First-principles data

ordered W0.5Mo0.5O3 (P4/mmm, no. 123) by DFT-PBE (remark: doubtful: it includes the strain energy of another functional's geometry) -> formation energy per atom -1.99 eV atom⁻¹
BaMo2As2 (I4/mmm), on the lattice of BaCr2As2 by optB88-vdW -> density of states N(E) averaged over approximately EF ± 0.2 eV 0.696 states/eV per atom
1T-HfSe2, ε_biax = +0.5% in the (0001) plane by vdW-DF2 -> lowest Γ-point phonon frequency excluding acoustic modes (imaginary reported as negative) 64.58 cm^-1
Cd4Be2S3Se3 (P3m1, no. 156) by MACE-MPA-0 (machine-learned potential) -> formation energy per atom -0.59 eV atom⁻¹
ordered Hf0.75Zr0.25S2 (C2/m, no. 12), under uniaxial strain of +1.6% in the [001] direction by PBE+D3(BJ) -> strain energy 2.174 meV per atom, applied uniaxial stress (σ > 0 for tension) 2.119 GPa
hexagonal WO3 (P6/mmm, no. 191), +3% shear, axes [11-20] and [1-100] by DFT-PBE -> conduction-band effective mass 0.26 mₑ [expt.: unstrained WO3 (P21/c): electron mass 0.9 m_e (298 K, approximate value)]
NaHNb2O6 (R3, no. 146) by AM05 -> conduction-band effective mass 1.03 mₑ
cubic LaFeO3 (Pm-3m, no. 221), at a pressure of 6 GPa by WC (remark: doubtful) -> magnetic moment 0.54 μB per atom [expt.: LaFeO3 (orthorhombic perovskite, Pnma) at ambient pressure: saturation moment per atom 0.0088 μB (single crystal, in a saturating field, weak ferromagnetic moment of canted antiferromagnet, bulk)]
simple cubic Bi by RPBE (remark: doubtful) -> mean Fermi speed 15.59 10⁵ m/s
CuCoNi2 (F-43m, no. 216) by DFT-PBEsol (remark: without LO-TO splitting) -> top zone-centre optical mode 276 cm^-1
CaAl2C2 (P2/m, no. 10) by WC -> formation energy per atom 0.16 eV atom⁻¹
In4PAsSb2 (Pmm2, no. 25) by PET-OMat-S (machine-learned potential) -> formation energy per atom -0.14 eV atom⁻¹
L12 LaPb3, ε_biax = +1% in the (001) plane by DFT (LDA) -> mean atomic volume 28.4 Å^3/atom [expt.: unstrained LaPb3 (Pm-3m): volume 30.16 Å³/atom (diffraction)]
CuIn (R-3m), at 15 GPa by DFT-PBEsol -> mean atomic volume 15.4 Å^3/atom
ordered Ge0.3Si0.7 (Cm, no. 8), under uniaxial strain of -2.4% in the [010] direction by DFT-PBE -> mean atomic volume 21.1 Å^3/atom
WMoS2Se2 (Pm, no. 6), ε_biax = -3% in the (001) plane by DFT (LDA) (remark: doubtful) -> conduction-band effective mass 0.47 mₑ
TiSnPt2S8 (C2/m, no. 12) by DFT-PBE -> mean atomic volume 21.6 Å^3/atom
Sc2Ge2S5, two-dimensional structure by DFT-PBE -> computed smallest direct gap 1.059 eV
HgZnSeTe (P3m1, no. 156) by DFT-PBE -> mean atomic volume 30.0 Å^3/atom
α-GeTe, ε_biax = +3% in the (0001) plane by DFT-PBEsol -> εzz (z normal to the (0001) plane) -2.715 %
HfTi2Nb2N5 (R-3m), +2.4% uniaxial strain along [11-20], other dimensions held by PET-MAD-S 1.6 (machine-learned potential) -> strain energy 6.895 meV per atom, applied uniaxial stress (σ > 0 for tension) 8.564 GPa
ordered GaSe0.25S0.75 (Pm, no. 6) by GW (G0W0@PBEsol) -> computed smallest direct gap 2.802 eV
Si2CN4 (Aea2, no. 41), ε_biax = +2% in the (001) plane by DFT-PBEsol -> computed smallest direct gap 4.200 eV
beta′-AgZn (Pm-3m, no. 221), ε_biax = -1% in the (001) plane by PET-OMAD-S (machine-learned potential) -> mean atomic volume 15.1 Å^3/atom [expt.: unstrained AgZn (Pm-3m): volume 15.72 Å³/atom (diffraction)]
FePd (P63/mmc), -2% biaxial strain in the (0001) plane by DFT-PBEsol (remark: doubtful) -> strain energy 13.18 meV per atom
Li2GeWO6 (P4/m, no. 83) by DFT-PBEsol -> conduction-band effective mass 0.38 mₑ
YSc2N3 (Immm, no. 71), at a pressure of 4 GPa by PET-OMAD-S (machine-learned potential) -> mean atomic volume 12.0 Å^3/atom
PbCdSeTe (R3m, no. 160), under uniaxial strain of -0.8% in the [0001] direction by AM05 -> mean atomic volume 27.8 Å^3/atom
Cu2Se (Pn-3m, no. 224) by DFT-r2SCAN -> conduction-band effective mass 0.35 mₑ
LaYAl2O6 (R32, no. 155), ε_biax = +2% in the (0001) plane by PET-MAD-S 1.6 (machine-learned potential) -> strain energy 11.50 meV per atom, average in-plane stress (σxx + σyy)/2 (tensile > 0) 8.515 GPa
CoZnAl (F-43m, no. 216) by DFT-PBE -> B0 115 GPa
LiHg3 (P63/mmc) by DFT-PBEsol -> unit-cell edge length a 6.243 Å, c lattice constant 4.782 Å, mass density 12.52 g cm⁻³, ⟨dNN⟩ 2.966 Å, shortest Li nearest-neighbour distance 2.966 Å, maximum distance from Li to its first-shell neighbors 3.122 Å [expt.: a = 6.24, c = 4.79 Å (Ni3Sn type)]